Task: estimate the DFT-PBE result for TeMoO6 [P4/n] (on the lattice of WMoO6).
Answer: mean distance to the closest neighbouring atom 1.845 Å and ⟨d⟩ from the Te site to its 5 NNs 1.900 Å

When SnS2 (P-3m1) is measured, the formation enthalpy is -167.4 kJ/mol (298 K).
Q: What does PBE+D3(BJ) give for SnS2 [P63/mmc]?
A: The ΔHf is -0.25 eV/atom.

Task: estimate the DFT-r2SCAN result for NiCu5 [C2/m] ((001) in-plane biaxial strain of -2%).
Answer: mean atomic volume 11.0 Å³ per atom

Q: What does vdW-DF-C09 give for MnP-type FeP [Pnma] (+3% biaxial strain in the (010) plane)?
A: The theoretical band gap is 0.00 eV.

Task: estimate the RPBE result for LiSrTiH6 [F-43m] (-3% [111] uniaxial strain).
Answer: net spin moment 0.11 Bohr magnetons per atom

Q: What does PET-OMAD-S (machine-learned potential) give for MgHgSeTe [R3m]?
A: The mean atomic volume is 30.5 Å³ per atom.

Q: What does DFT-PBE give for LaYGa2O6 [P4/mmm]?
A: The CBM effective mass is 0.58 m_0.

Task: estimate the DFT-r2SCAN result for a 2D sheet of ordered W0.5Mo0.5O3.
Answer: theoretical band gap 0.29 eV

In experiments on LaIn3 (Pm-3m), the band gap is 0 eV (a metal, no gap).
Task: estimate the DFT-PBEsol result for LaIn3 [Pm-3m].
Answer: theoretical band gap 0.00 eV

Q: What does HSE03 give for ordered Sc0.5Al0.5N [Pmmn]?
A: The theoretical direct band gap is 1.832 eV.

Q: What does LDA+SOC give for HfSSe [P63mc] (remark: doubtful)?
A: The average DOS within approximately ±0.2 eV of the Fermi level is 0.175 states/eV per atom.

Q: What does PET-OMat-S (machine-learned potential) give for HfRuN2 [P-6m2]?
A: The mean atomic volume is 11.0 Å³ per atom.

Q: What does DFT-PBE give for La2YLuO6 [Pm] (+3% [100] uniaxial strain, lateral dimensions fixed) (remark: doubtful)?
A: The hole effective mass mh* harmonically averaged over directions is 3.073 m_0.

Q: What does DFT-PBEsol give for Al3PAsSb [P3m1] (+1.5% shear strain between [0001] and [11-20])?
A: The E(ε) − E(0) is 0.532 meV atom⁻¹ and the shear stress is 0.471 GPa.

Q: What does DFT-r2SCAN give for Na2H [P-3m1]?
A: The theoretical band gap is 0.00 eV.

Task: estimate the DFT-PBEsol result for L12 Fe3Ni [Pm-3m].
Answer: unit cell dimension a 3.480 Å, D_calc 8.917 g/cm^3, mean distance to the closest neighbouring atom 2.460 Å, minimum first-shell distance around Ni 2.460 Å and longest Ni bond length in the first coordination shell 2.460 Å